formula & space group & case & experimental value & theory & remark & result \\
\hline
RuLuB & No. 189 & -1% (0001) biaxial strain & - & GGA-PBEsol & - & mean in-plane stress, positive in tension -2.811 GPa \\
Hf3Ti2NbN6 & Amm2 & - & - & PET-MAD-S 1.6 (machine-learned potential) & - & shear modulus (Hill average) 128.5 GPa; Young's modulus (Hill average) 325.5 GPa; Poisson's ratio (Hill average) 0.266; longitudinal speed of sound in a polycrystal 6.283 km/s; transverse speed of sound in a polycrystal 3.546 km/s; elastic Debye temperature 529.0 K \\
RuV₃CN₃ & No. 156 & - & - & SevenNet-l3i5 (machine-learned potential) & - & lowest optical phonon at the zone centre (negative if imaginary) -83.24 cm⁻¹ \\
NiZrGe₂Si₂ & No. 5 & in the unit cell of TiNiGe₂Si₂ & - & r2SCAN meta-GGA & - & density of states within about 0.2 eV of the Fermi level 0.440 states/eV per atom \\
YLu2F9 & P-3m1 & - & - & SevenNet-l3i5 (machine-learned potential) & - & formation energy -4.15 eV per atom \\
Ga₂CrMn & No. 225 & - & - & GGA-PBEsol & - & density of states within about 0.2 eV of the Fermi level 0.645 states/eV per atom; mean Fermi velocity 3.450 10⁵ m/s; spin polarisation near the Fermi level -55.25 %; largest spin moment on one atom 2.069 μB \\
NbW3S2Se6 & Cm & -0.8% biaxial strain in the (001) plane & - & GFN1-xTB (tight binding) & - & energy relative to the unstrained cell 0.945 meV/atom; mean in-plane stress, positive in tension -1.122 GPa \\
In2GaAlP4 & Cm & - & - & GGA-PBE & - & hole mass (harmonic mean over directions) 0.237 m_e \\
ZnHgSe₂ & No. 156 & P3m1 ordered phase, 38% dissimilar pairs & - & PET-MAD-S 1.6 (machine-learned potential) & - & volume 26.1 Å³ per atom \\
W2MoReSe8 & Pm & +1.2% uniaxial strain along [100] & - & PBE+D3(BJ) & - & lattice constant a 5.985 Å; lattice constant b 3.241 Å; lattice constant c 12.68 Å; density 8.707 g/cm³; mean distance to the nearest neighbour 2.533 Å; shortest distance from Mo to its first shell of neighbours 2.490 Å \\
Zn₂AsI & No. 187 & - & - & GGA-PBEsol & - & lattice constant a 3.880 Å; lattice constant c 6.656 Å; density 6.365 g/cm³; mean distance to the nearest neighbour 2.687 Å \\
Ti₂Te₂P & - & sheet & - & r2SCAN meta-GGA & - & lattice constant a 3.649 Å; mean distance to the nearest neighbour 2.605 Å; height between the outermost atoms 6.276 Å \\
VHf₃CN₃ & No. 38 & - & - & SCAN & doubtful & volume 11.1 Å³ per atom \\
β-Si₃N₄ & - & [0001] axis strained uniaxially by +0.75% & unstrained Si3N4 (P63/m): density = 3.2 g/cm³ (ceramic, hot-pressed, >95% Si3N4); unstrained Si3N4 (β (hP14), P63/m): a = 7.608, c = 2.911 Å & GGA-PBE & - & lattice constant a 7.650 Å; lattice constant c 2.947 Å; density 3.119 g/cm³; mean distance to the nearest neighbour 1.744 Å; shortest distance from N to its first shell of neighbours 1.742 Å; longest distance from N to its first shell of neighbours 1.754 Å \\
NiAg2Hg & C2/m & - & - & MACE-MPA-0 (machine-learned potential) & - & volume 17.1 Å³ per atom \\
Mg2SnBr6 & - & sheet, +1.6% biaxial strain in its plane & - & r2SCAN+rVV10 & - & electron affinity 3.30 eV \\
Sn₂Ni₂TiHf & No. 31 & - & - & PET-MAD-S 1.6 (machine-learned potential) & without LO-TO splitting & highest zone-center phonon frequency 261 cm⁻¹ \\
HfTi3Si8 & C222 & +2% biaxial strain in the (001) plane & - & r2SCAN meta-GGA & - & density of states within about 0.4 eV of the Fermi level 0.334 states/eV per atom \\
RuZrSr₂O₆ & No. 123 & - & - & GGA-PBEsol & not the ground state & lattice constant a 4.012 Å; lattice constant c 8.069 Å; density 5.927 g/cm³; mean distance to the nearest neighbour 2.151 Å \\
CsRbSn2I6 & P4/mmm & - & Cs0.5Rb0.5SnI3 (alloy, Pnma): band gap = 1.5 eV (film, photoluminescence peak) & HSE06 hybrid DFT & - & calculated band gap 1.00 eV \\
Sn₂SSe₃ & No. 6 & uniaxially strained by +2.4% along [001], zero transverse strain & - & PET-OMAD-S+D3(BJ) (machine-learned potential) & - & energy relative to the unstrained cell 4.478 meV/atom; uniaxial stress, positive in tension 2.544 GPa \\
AgGaTe2 & R-3m & - & AgGaTe2 (I-42d): band gap = 1.15 eV & GGA-PBEsol & - & calculated band gap 0.00 eV \\
ZnCdO₂ & No. 156 & external pressure of 10 GPa & - & AM05+U & - & calculated band gap 0.00 eV \\
wurtzite ZnS & - & - & C33 = 140 GPa (single crystal, ultrasonic), C44 = 28.6 GPa, Poisson's ratio = 0.31 (single crystal); ZnS (F-43m): transverse speed of sound = 2.776 km/s (295 K, Voigt-Reuss-Hill average of measured elastic constants); ZnS (phase not stated): Debye temperature = 315 K (calorimetric, low-temperature limit); ZnS (sphalerite, F-43m): longitudinal speed of sound = 5.31 km/s (mean value for mineral) & r2SCAN meta-GGA & - & elastic constant C33 155.6 GPa; elastic constant C44 30.21 GPa; Poisson's ratio (Hill average) 0.303; longitudinal speed of sound in a polycrystal 5.538 km/s; transverse speed of sound in a polycrystal 2.941 km/s; elastic Debye temperature 364.0 K \\